crystal, symmetry, case, method, remark, average volume per atom [Å3/atom], measured
Pb2SbNbO6, Pmm2, -, SevenNet-l3i5 (machine-learned potential), -, 17.1, -
MnNaF4, Cmmm, -, DFT-PBEsol, -, 12.8, MnNaF4 (P21/c): volume 12.78 Å³/atom (diffraction)
AlIn4P5, R3m, -2% biaxial strain parallel to (0001), DFT (LDA), -, 23.2, -
SnPBr, P3m1, at 0.5 GPa, r2SCAN+rVV10, -, 26.4, -
MoNbTiN3, P3m1, -, revTPSS, -, 10.1, -
Pb4TeSe3, Pm-3m, -, optB86b-vdW, -, 30.5, -
WMo3N2, Imm2, +1.5% biaxial strain in the (001) plane, DFT-PBEsol, -, 12.0, -
Pb4Te3Se, Pm-3m, -, DFT (LDA), -, 30.8, -
Hf2BiNaO6, P4mm, -, DFT-PBE, -, 14.3, -
H-lanthanum orthoborate, -, -, MACE-MPA-0 (machine-learned potential), -, 13.3, volume 12.86 Å³/atom (diffraction)
K2S2O4ClF, Pm, -1% uniaxial strain along [100], DFT (LDA), doubtful: it relaxed to a cell whose proportions differ from the given one's by over 8%, 16.7, -
ZnPTe3, R-3, -, rev-vdW-DF2, -, 28.2, -
LiLaCdSb2, Pmmm, -, DFT-r2SCAN, -, 26.3, -
WHfN, P31m, +1.6% biaxial strain parallel to (11-20), DFT-r2SCAN, -, 13.7, -
Al2Ag2Li, P4/nmm, -, DFT-PBEsol, -, 18.5, -
4H-carborundum, -, -, DFT-r2SCAN, -, 10.4, SiC (R3m): volume 10.34 Å³/atom (diffraction)
Ir2Pd2GeSi, P-6m2, -, DFT-r2SCAN, -, 14.1, -
PdPt3Ge2Si2, Pm, +1% biaxial strain parallel to (001), SevenNet-0 (machine-learned potential), -, 16.3, -
AlCNi3, Pm-3m, -, MACE-MPA-0 (machine-learned potential), -, 10.7, -
wurtzite MgO, P63mc, -, SevenNet-l3i5 (machine-learned potential), -, 12.2, "MgO (Fm-3m): volume 9.28 Å³/atom (77 K, diffraction)"
EuGa2S2Se2, Pm, -1.5% biaxial strain in the (001) plane, PET-OMat-S (machine-learned potential), -, 24.9, -
Al3Ga2InN6, P3m1, uniaxial [0001] strain of -2%, PET-MAD-S 1.6+D3(BJ) (machine-learned potential), -, 11.3, -
TaS2, R-3m, -1% biaxial strain in the (0001) plane, PBE+D3(BJ), -, 18.5, unstrained TaS2 (Fmm2): volume 35.06 Å³/atom (diffraction)
W3NbS8, P-6m2, +1.2% biaxial strain parallel to (0001), PBE+D3(BJ), -, 18.0, -
TaNbO4, Cm, -, PBE+D3(BJ), -, 12.4, -
Si3Ge2C3, Cmm2, -, PET-MAD-S 1.6 (machine-learned potential), -, 13.3, -
SnMg2SiN4, I-4, at 4 gigapascals, DFT-PBEsol, -, 11.9, -
MoWP2I2, Pmc2_1, uniaxial [001] strain of -1%, r2SCAN+D3(BJ), -, 22.4, -
MnP-type NiSi, Pnma, +1.6% biaxial strain in the (001) plane, DFT (LDA), -, 11.6, unstrained NiSi (Pnma): volume 12.15 Å³/atom (diffraction)
Sc2Ge2Se5, P-3m1, -, rVV10, -, 24.4, -
ilmenite NaBiO3, R-3, -, DFT-PBEsol, -, 14.9, volume 14.31 Å³/atom (diffraction)
HfGe2SiO8, Pmmm, uniaxial [001] strain of +1.5%, DFT-PBEsol, -, 10.0, -